Computed values

r2SCAN+SOC predicts that Bi$_4$CaSrBa$_2$Li$_4$ (C2/m) (remark: doubtful: it includes the strain energy of another functional's geometry) has a formation energy from the elements of -0.98 eV per atom. PBEsol predicts that TiHfMg$_2$N$_4$ (P1) has a formation energy from the elements of -1.54 eV per atom. r2SCAN gives Sc5RhNi4 (P4/mmm) a formation energy from the elements of -0.60 eV per atom. PBEsol gives Zr$_8$SiC$_3$ (R$\bar{3}$m) a formation energy from the elements of -0.55 eV per atom. HSE06 gives AuMn$_3$Nb$_2$ (P6$_3$/mmc) a formation energy from the elements of 0.90 eV per atom. PBEsol predicts that Ti2RuNiP2 (I-42d) has a formation energy from the elements of -0.87 eV per atom. HSE06 predicts that ZrTiSe4 (P2/m) (remark: doubtful: it includes the strain energy of another functional's geometry) has a formation energy from the elements of -1.40 eV per atom. HSE06 predicts that InCuOTe (P4/nmm) (remark: doubtful: it includes the strain energy of another functional's geometry) has a formation energy from the elements of -0.64 eV per atom. PBEsol gives SnCu$_3$CdMg (P6$_3$mc) a formation energy from the elements of -0.07 eV per atom. WC predicts that AlZnCo$_2$Rh$_2$Ti$_2$ (P$\bar{4}$m2) (remark: doubtful: it includes the strain energy of another functional's geometry) has a formation energy from the elements of -0.68 eV per atom. r2SCAN gives MnCo2Ge (Fm-3m) a formation energy from the elements of -0.31 eV per atom. Experiment gives MnCo2Ge (Fm-3m) a formation enthalpy of -126.4 kJ/mol (powder, 298 K, high-temperature direct synthesis calorimetry). OFR2 predicts that RhBaSi (P2$_1$3) (remark: doubtful: it includes the strain energy of another functional's geometry) has a formation energy from the elements of -0.70 eV per atom. MACE-MPA-0 (machine-learned potential) predicts that Mo$_4$Ta$_2$Nb$_3$ (P$\bar{3}$m1) has a formation energy from the elements of -0.14 eV per atom. WC predicts that FeTi$_2$F$_9$ (P$\bar{3}$m1) (remark: doubtful: it includes the strain energy of another functional's geometry) has a formation energy from the elements of -3.01 eV per atom. PBEsol gives GaIn$_4$As$_5$ (I$\bar{4}$) a formation energy from the elements of -0.22 eV per atom. r2SCAN+rVV10 predicts that YSc2Ga2N5 (I4/mmm) (remark: doubtful: it includes the strain energy of another functional's geometry) has a formation energy from the elements of -1.29 eV per atom.